BaMn2SbBi (No. 156) by optB88-vdW => net magnetic moment μ 0.00 Bohr magnetons per atom
lead zirconium titanium oxide Pb3ZrTi2O9 (No. 6), (001) plane strained biaxially by +1.5% by DFT-PBEsol => a-axis lattice constant 5.872 Å, b-axis lattice constant 4.022 Å, lattice constant c 8.847 Å, density ρ 7.871 g/cc, average nearest-neighbor distance ⟨d_NN⟩ 2.016 Å, min. Pb–1NN distance 2.395 Å
TiSi3O8 (No. 5) by RPBE (remark: doubtful: it includes the strain energy of another functional's geometry) => formation energy from the elements -2.74 eV/atom
vanadium iron oxide VFeO3 (No. 146) by PET-OMat-S (machine-learned potential) => lowest zone-center optical phonon frequency (negative if imaginary) 157.4 1/cm
HgZnPI (No. 25), (001) plane strained biaxially by +2% by HSE06@PBE => computed electronic band gap 2.07 eV
fcc Cu by GFN1-xTB (tight binding) => polycrystalline longitudinal elastic wave velocity v_l 3.565 km/s, isotropic aggregate V_S 1.538 km/s, θ_D from the mean sound velocity 214.6 K; vs experiment: longitudinal speed of sound 4.76 km/s (polycrystal, 295 K), transverse speed of sound 2.31 km/s (298 K, isotropic medium value), Debye temperature 310 K (fcc, 298 K)
ordered Cd0.5Zn0.5Ga2O4 (No. 216), under uniaxial strain of +2.4% in the [110] direction, other dimensions fixed by DFT-PBE (remark: doubtful) => harmonic mean of the directional hole effective masses 1.957 mₑ
Hg3SeTe2 (No. 156) by DFT-PBEsol => computed electronic band gap 0.00 eV
wurtzite AlN (No. 186), (11-20) plane strained biaxially by +2.4% by DFT-PBEsol => lowest zone-center optical phonon frequency (negative if imaginary) 227.8 1/cm
Pt2Se3S, sheet by DFT-r2SCAN (remark: doubtful: it includes the strain energy of another functional's geometry) => formation energy from the elements -0.44 eV/atom
intermetallic Co2Cu2Al (No. 44), under uniaxial strain of -0.5% in the [100] direction by optB88-vdW => near-Fermi-level density of states (DOS, window half-width ≈ 0.2 eV) 0.663 states/eV per atom, near-E_F spin polarization -36.84 %, maximum atom-resolved spin moment 1.410 μ_B
SnSeTe, two-dimensional (2D) nanosheet by PBE+SOC => near-Fermi-level density of states (DOS, window half-width ≈ 0.2 eV) 0.352 states/eV per atom